First-principles data

CdHfO3 (R-3)
functional: DFT-r2SCAN
cell volume per atom: 13.1 Å^3/atom

SmRh2Ge2 (P4/nmm)
functional: DFT-r2SCAN
cell volume per atom: 17.9 Å^3/atom

Cd2SiO4 (Fd-3m)
functional: r2SCAN+rVV10, averaged at 300 K
average effective mass of holes: 1.63 m_0

Li4CaZn (P-6m2)
functional: DFT-r2SCAN
D<sub>calc</sub>: 1.69 g cm⁻³
decomposition energy ΔE<sub>d</sub> (compound minus competing phases): 28 meV atom⁻¹
cohesion energy: 1.70 eV/atom
DOS at the Fermi level: 0.54 per eV per atom

Fe<sub>2</sub>Pd<sub>7</sub> (31-2) surface (C2/m, monoclinic)
functional: DFT-r2SCAN
surface energy per unit area: 1.59 J/m2

La<sub>5</sub>YSc<sub>3</sub>Al<sub>6</sub>HfO<sub>23</sub>N (C2, monoclinic)
functional: DFT-HSE06
calculated VBM–CBM gap: 3.93 eV

Pb2MgZn7Sn2O8 (P1)
functional: r2SCAN+rVV10
D<sub>calc</sub>: 6.71 g cm⁻³
decomposition energy ΔE<sub>d</sub> (compound minus competing phases): 147 meV atom⁻¹
cohesion energy: 3.80 eV/atom
DOS at the Fermi level: 0.11 per eV per atom

CoNiB (111) surface (P4/mbm, tetragonal)
functional: DFT-r2SCAN
surface energy per unit area: 2.71 J/m2

ZnMo<sub>2</sub>O<sub>4</sub> (Fd-3m, cubic)
functional: r2SCAN+U
bulk modulus K: 170 GPa

AgCuAl2S4 (I-42m)
functional: r2SCANh
calculated smallest valence-to-conduction band separation at the same k-point: 2.55 eV
calculated electronic band gap E<sub>g</sub> with SOC included: 2.53 eV
D<sub>calc</sub>: 3.72 g cm⁻³
decomposition energy ΔE<sub>d</sub> (compound minus competing phases): 40 meV atom⁻¹

Ta<sub>3</sub>Re<sub>3</sub>N (Fd-3m, cubic)
functional: DFT-r2SCAN
calculated VBM–CBM gap: 0.00 eV

AgZn2InS4 (I-42m), (101) surface
functional: DFT-r2SCAN
surface energy per unit area: 0.52 J/m2

VO<sub>2</sub> (I4/m, tetragonal)
functional: r2SCAN+U
cell volume per atom: 12.0 Å^3/atom
expt.: VO2 (P21/c): volume = 9.84 Å³/atom (diffraction)

Y<sub>2</sub>Se<sub>3</sub> (Ia-3, cubic)
functional: DFT-r2SCAN
net spin moment: 0.00 μ_B/atom

LiBiSe<sub>2</sub> (R-3m, rhombohedral), neutral bismuth vacancy (V<sub>Bi</sub>), bismuth-rich environment
functional: r2SCAN+rVV10
formation enthalpy: 3.15 eV

ScMn2Fe4In2Sn4 (Cmmm), (001) surface
functional: DFT-r2SCAN
work function: 4.55 eV

BaAuSi (P2<sub>1</sub>3, cubic)
functional: DFT-r2SCAN
cell volume per atom: 26.5 Å^3/atom

Hf<sub>3</sub>Co<sub>2</sub>CuInSb<sub>2</sub> (141) surface (Imm2, orthorhombic), without spin polarization
functional: DFT-r2SCAN
remark: may be polar
surface energy per unit area: 2.08 J/m2

Li<sub>3</sub>I<sub>2</sub>Br (Cmc2<sub>1</sub>, orthorhombic)
functional: r2SCAN+rVV10
shear modulus G: 6 GPa
modulus of elasticity: 16 GPa

CsSe4S5 (P-1)
functional: r2SCAN+rVV10
shear modulus G: 4 GPa
modulus of elasticity: 11 GPa

MnCo2 (I4/mmm)
functional: DFT-r2SCAN
maximum local moment m<sub>max</sub>: 3.42 μ_B
net magnetization: 2.35 T
magnitude of the spin polarisation of the Fermi-level density of states: 23 %
energy of the lowest non-ferromagnetic order relative to the ferromagnetic state: 263 meV per magnetic atom

TlSrHfSbO<sub>6</sub> (F-43m, cubic)
functional: r2SCAN, without spin-orbit coupling, over all directions
electron band mass: 0.44 m_0

Zn2P2O7 (C2/c), carriers: electrons
functional: DFT-HSE06
m<sub>e</sub>* (HSE06, lightest direction): 0.43 m_0
HSE06 conduction-band effective mass in the heavy-mass direction: 0.51 m_0
assured HSE06 electron DOS effective mass: 0.45 m_0
electron complexity factor (HSE06): 1
assured Fermi surface complexity factor for electrons from HSE06: 1
minimum same-k energy spacing from the lowest conduction band to the next near the conduction band minimum in HSE06: 2.04 eV

tetragonal NiCr<sub>2</sub>O<sub>4</sub>
functional: r2SCAN+U
formation energy from the elements: -2.03 eV/atom
expt.: NiCr2O4 (phase not stated): formation enthalpy = -1392 kJ/mol (298 K)

Ga<sub>12</sub>O<sub>17</sub> (P-1, triclinic)
functional: DFT-r2SCAN
D<sub>calc</sub>: 5.90 g cm⁻³
decomposition energy ΔE<sub>d</sub> (compound minus competing phases): 28 meV atom⁻¹
cohesion energy: 4.86 eV/atom

CuHgBe<sub>2</sub>AlTe<sub>5</sub> (C222, orthorhombic), hydrogen interstitial defect (H<sub>i</sub>)
functional: r2SCAN, against HSE06's band edges
donor ionization energy ΔE<sub>D</sub> from the conduction band edge: 1.31 eV
acceptor energy level E<sub>A</sub> measured from the top of the valence band: 0.50 eV
distance of the deepest charge transition level from the closer band edge: 0.50 eV
H⁺ interstitial formation energy at the top of the valence band (chemical potential from H<sub>2</sub> gas): 1.26 eV

SrNiGa<sub>3</sub> (I4mm, tetragonal)
functional: DFT-r2SCAN
bulk modulus K: 72 GPa

ordered BeTe<sub>0.5</sub>Se<sub>0.5</sub> (320) surface (Pna2<sub>1</sub>, orthorhombic)
functional: r2SCAN+rVV10
E<sub>vac</sub> − E<sub>VBM</sub>: 5.89 eV

NiPdTe<sub>2</sub>Se<sub>2</sub> (Pm, monoclinic)
functional: r2SCAN+rVV10
bulk modulus K: 65 GPa

KSc24B12Sb6N15 (P-31m)
functional: DFT-PBEsol
formation energy from the elements: -1.44 eV/atom

In5RhTe3O18 (C2)
functional: r2SCAN+rVV10
cell volume per atom: 12.0 Å^3/atom

RbTl<sub>3</sub>V<sub>2</sub>O<sub>7</sub> (P3m1, trigonal)
functional: DFT-r2SCAN
net spin moment: 0.00 μ_B/atom